First-principles data

r2SCAN+rVV10 gives SiS$_2$ (silicon(IV) sulfide) (space group #14) a layer exfoliation energy of 13.5 meV Å⁻², an energy per atom required to isolate a layer from the bulk of 51 meV per atom, an ionization potential (IP) of the isolated layer of 6.81 eV and a χ (monolayer) of 3.08 eV.

r²SCAN gives a dilute Fe solute in Cu3Al (space group Pmmn) (remark: it replaces Cu; with a chemical potential of -0.07 eV for the replaced atom) an enthalpy of solution from the pure element of 0.55 eV.

HSE06 gives a ZnGaAlO$_4$(001) slab (space group #74) (terminated by half a plane of Zn, with 2 O beneath, from the bulk band edges) an ionisation energy of 7.33 eV.

HSE06 predicts that the point defect V$_{\mathrm{Si}}$ in chalcopyrite BeSiP$_2$ (remark: further charges may be stable) has a (+2/+1) defect level above the top of the valence band of 0.35 eV, a (+2/+1) defect level below the bottom of the conduction band of 1.52 eV, a (+1/0) defect level above the top of the valence band of 0.89 eV and a donor ionization energy (+1/0) of 0.99 eV.

r²SCAN predicts that a random alloy of Al0.5Hf0.5B2 (space group P6/mmm) has a formation energy per atom of -0.48 eV per atom.

r2SCAN+rVV10 with HSE06 band edges gives As vacancy in MgGa2SnAs4 (space group I-42m) (in the growth that favours it most) a charge-state -3 formation energy (E$_F$ at the VB maximum) of 6.12 eV.

r²SCAN predicts that a beta-copper(II) orthovanadate(010) slab (terminated by O (out of CuO), with Cu (out of CuO), O, V, CuO$_4$, V, O and CuO beneath) has a surface relaxation Δz of the outer O atoms (relative to the slab center, outward positive) of 0.07 Å.

r2SCAN+rVV10 with HSE06 band edges gives Sm at the Ag position in silver magnesium indium selenide AgMg2InSe4 (space group I-42m, tetragonal) (remark: further charges may be stable; 4f levels left out) a (+2/0) defect level above the top of the valence band of 1.81 eV and a (+2/0) defect level below the bottom of the conduction band of 0.41 eV.

r2SCAN+rVV10 gives schmitterite (uranyl tellurite) a V/N of 14.8 Å^3/atom. In the lab, it shows a volume of 15.30 Å³/atom (diffraction).

r2SCAN+rVV10 gives the (1-10) surface of C18H20N4NiO6 (space group P-1) (ending in H (out of H2O) over H, half a plane of C, C, H (out of CH), C, H, C (out of CH), H, half a plane of C, CO, H, HO (out of H2O) and N) a surface relaxation Δz of the outer H atoms (relative to the slab center, outward positive) of -0.04 Å.

PBE0 gives the Si$_{\mathrm{Hf}}$–V$_{\mathrm{O}}$ center in ferroelectric orthorhombic hafnium dioxide a (+2/+1) defect level above the top of the valence band of 4.46 eV, a (+1/0) defect level above the top of the valence band of 4.68 eV, an acceptor ionization energy (0/-1) of 5.12 eV, a (-1/-2) defect level above the top of the valence band of 5.41 eV, a (-2/-3) defect level above the top of the valence band of 5.61 eV and a (-3/-4) defect level above the top of the valence band of 5.64 eV.

r2SCAN+rVV10 with HSE06 band edges gives HgCd$_2$Te$_2$Se (space group #36) a p-type doping limit above the VBM of -0.23 eV and an n-type Fermi-level limit below the conduction band edge of -0.33 eV.